{"formula": "L11 CoPt", "sg": "R-3m", "experiment": "CoPt (P4/mmm): volume 13.34 Å³/atom (diffraction)", "xc": "EAM (force field)", "mean atomic volume [Å3/atom]": 12.9}
{"formula": "NbN", "sg": "I4_1md", "xc": "DFT-PBE", "remark": "without LO-TO splitting", "ω_max(Γ) [1/cm]": 570}
{"formula": "ScAg2", "sg": "P6/mmm", "case": "P = 3 GPa", "xc": "AM05", "calculated E_g [eV]": 0.00}
{"formula": "MgZn3S4", "sg": "Pmm2", "case": "under biaxial strain of +2% in the (001) plane", "xc": "DFT (LDA)", "hole effective mass (harmonic mean over directions) [mₑ]": 0.446, "total energy per atom referenced to zero strain [meV atom⁻¹]": 3.757, "mean biaxial stress (tension positive) [GPa]": 1.486}
{"formula": "zinc-blende CdSe", "sg": "F-43m", "experiment": "zone-centre TO phonon 169 cm⁻¹ (zincblende, 300 K)", "xc": "PBE+D3(BJ)", "remark": "without LO-TO splitting", "ω_max(Γ) [1/cm]": 167}
{"formula": "SrSn2Si2", "sg": "P-3m1", "xc": "DFT-PBEsol", "remark": "without LO-TO splitting", "ω_max(Γ) [1/cm]": 268}
{"formula": "PbSi2N4", "sg": "I-42d", "xc": "GFN1-xTB (tight binding)", "remark": "without LO-TO splitting", "ω_max(Γ) [1/cm]": 826}
{"formula": "MgCd2ZnS4", "sg": "Cm", "xc": "PET-OMat-S (machine-learned potential)", "B_0 [GPa]": 56}
{"formula": "L12 ScIr3", "sg": "Pm-3m", "xc": "DFT-PBEsol", "N(E) within ~0.2 eV of E_F [states/eV per atom]": 1.005, "avg. Fermi velocity v_F [10⁵ m/s]": 4.180}
{"formula": "Ba2TiSnO6", "sg": "P4mm", "case": "under biaxial strain of +1% in the (001) plane", "xc": "DFT-PBE", "mean atomic volume [Å3/atom]": 14.3}
{"formula": "zinc-blende GaN", "sg": "F-43m", "case": "under biaxial strain of +2% in the (110) plane", "experiment": "unstrained GaN (hexagonal, P63mc): hole mass 0.6 m_e (298 K)", "xc": "DFT-r2SCAN", "hole effective mass (harmonic mean over directions) [mₑ]": 0.365, "total energy per atom referenced to zero strain [meV atom⁻¹]": 11.82, "mean biaxial stress (tension positive) [GPa]": 8.138}
{"formula": "Au2Pb", "sg": "Fd-3m", "case": "+2.4% biaxial strain in the (110) plane", "xc": "WC", "remark": "doubtful", "total energy per atom referenced to zero strain [meV atom⁻¹]": 9.270}
{"formula": "GeSi2O6", "sg": "C2", "case": "shear strain of +3% between the [010] and [100] directions", "xc": "DFT-PBEsol", "lowest q = 0 optical phonon frequency ν_opt (minus sign if imaginary) [1/cm]": 116.6}
{"formula": "LiFeSi2O6 pyroxene", "sg": "C2/c", "xc": "DFT-r2SCAN", "net magnetic moment μ [Bohr magnetons per atom]": 0.00}
{"formula": "Sr2PdO3", "sg": "Immm", "case": "+3.6% (001) biaxial strain, out-of-plane dimension fixed", "xc": "DFT-r2SCAN", "total energy per atom referenced to zero strain [meV atom⁻¹]": 28.10, "mean biaxial stress (tension positive) [GPa]": 7.726}
{"formula": "W", "sg": "Im-3m", "case": "+2% biaxial strain in the (001) plane, other dimensions held", "xc": "spline MEAM (force field)", "total energy per atom referenced to zero strain [meV atom⁻¹]": 27.23, "mean biaxial stress (tension positive) [GPa]": 12.66}
{"formula": "BaCaZr2O6", "sg": "I-42m", "xc": "DFT (LDA)", "hole effective mass (harmonic mean over directions) [mₑ]": 1.305}
{"formula": "RuNiCo3", "sg": "I4mm", "xc": "DFT-PBE", "remark": "doubtful", "N(E) within ~0.2 eV of E_F [states/eV per atom]": 1.504}
{"formula": "HfSiO4", "sg": "P-6m2", "case": "under biaxial strain of -3% in the (0001) plane", "experiment": "unstrained HfSiO4 (I41/amd): volume 10.73 Å³/atom (diffraction)", "xc": "r²SCAN+rVV10", "mean atomic volume [Å3/atom]": 22.2}
{"formula": "PtGeSeTe", "sg": "P4/mmm", "xc": "PET-OMat-S (machine-learned potential)", "Hill-averaged shear modulus G_H [GPa]": 32.32, "VRH-averaged elastic modulus E [GPa]": 85.91, "single-crystal elastic constant C11 [GPa]": 137.9, "single-crystal elastic constant C12 [GPa]": 106.4, "single-crystal elastic constant C13 [GPa]": 22.67, "single-crystal elastic constant C33 [GPa]": 178.3}
{"formula": "TiWCN", "sg": "P3m1", "xc": "DFT-PBEsol", "N(E) within ~0.2 eV of E_F [states/eV per atom]": 0.451, "avg. Fermi velocity v_F [10⁵ m/s]": 2.347, "spin polarization near the Fermi level [%]": -4.71, "largest local magnetic moment (spin contribution) [Bohr magnetons]": 0.411}
{"formula": "CuI", "case": "two-dimensional (2D) nanosheet", "xc": "HSEsol", "electron affinity (EA) [eV]": 2.42}
{"formula": "GeSi11", "sg": "C2", "xc": "GFN1-xTB (tight binding)", "lowest q = 0 optical phonon frequency ν_opt (minus sign if imaginary) [1/cm]": 101.9}
{"formula": "BaSnO2S", "sg": "P4/mmm", "xc": "CHGNet 0.3.0 (machine-learned potential)", "B_0 [GPa]": 104}